HSE06@PBE predicts that PbB2SnO6 in R-3 has a computed electronic band gap of 4.78 eV. PBEsol predicts that AgCuTa2S6 in Cmmm has an E$_{f}$ of -0.41 eV/atom. PBE predicts that RuNi$_{3}$GeSi$_{3}$ in No. 6 has a volume per atom of 13.0 Å³/atom. PBE+D3(BJ) gives cubic tin monophosphide (+1.5% uniaxial strain along [001]) a computed electronic band gap of 0.00 eV. GFN1-xTB (tight binding) predicts that PbSi7 in I-42m has an incompressibility of 74 GPa. PET-OMat-S (machine-learned potential) predicts that Pt$_{2}$LaZn in No. 123 has a polycrystalline shear modulus in the Voigt-Reuss-Hill approximation of 23.05 GPa, an E$_{Hill}$ of 64.40 GPa, a single-crystal elastic constant C11 of 109.2 GPa, a single-crystal elastic constant C12 of 93.51 GPa, a single-crystal elastic constant C13 of 88.96 GPa and a single-crystal elastic constant C33 of 207.6 GPa. r²SCAN+D3(BJ)-ATM predicts that BaSrTi2O6 in R3m (remark: without LO-TO splitting) has a highest optical phonon frequency at Γ of 811 cm-1. SCAN gives AlGaAs$_{2}$ in No. 115 (on the lattice of AlGaP2) a computed electronic band gap of 1.53 eV. PBEsol gives Sn$_{3}$Ge$_{4}$Se$_{4}$Te$_{3}$ in No. 160 (+0.8% biaxial strain in the (0001) plane) a lattice constant a of 4.176 Å, a unit-cell edge length c of 71.65 Å, a mass per unit volume of 6.194 g/cm³, an avg. NN distance r$_{NN}$ of 2.857 Å, a minimum distance from Ge to its nearest neighbors of 2.747 Å and a longest Ge–X distance (X = first-shell neighbor) of 3.051 Å. MACE-MPA-0 (machine-learned potential) predicts that SnC$_{4}$Si in No. 156 has a lowest Γ-point phonon frequency excluding acoustic modes (imaginary reported as negative) of 19.05 cm-1. r²SCAN+rVV10 predicts that ScGe$_{2}$SbTe$_{5}$ in No. 156 (+0.5% uniaxial strain along [11-20]) has a computed electronic band gap of 0.34 eV. GFN1-xTB (tight binding) predicts that 2H graphite (carbon) (-2.4% biaxial strain in the (0001) plane) has a volume per atom of 8.2 Å³/atom. Experiment gives unstrained C (P63/mmc) a volume of 8.82 Å³/atom (diffraction). PBEsol predicts that Cu3PSe4 in Pmn21 (-0.5% biaxial strain in the (100) plane) has a total energy per atom referenced to zero strain of 0.433 meV per atom and an average in-plane normal stress (+ tensile, − compressive) of -0.638 GPa. PBEsol gives Ta2O5 in Pbam an energy difference ΔE with respect to the C2/c phase of 102.1 meV per atom. PBEsol gives HfZrSe$_{4}$ in No. 11 (-3% uniaxial strain along [100]) a computed lowest direct bandgap of 0.728 eV. r2SCAN predicts that Ni$_{5}$In$_{4}$Sn in No. 8 (on the lattice of Cu5In4Sn) has a density of states N(E) averaged over approximately E$_{F}$ ± 0.2 eV of 0.710 states/eV per atom.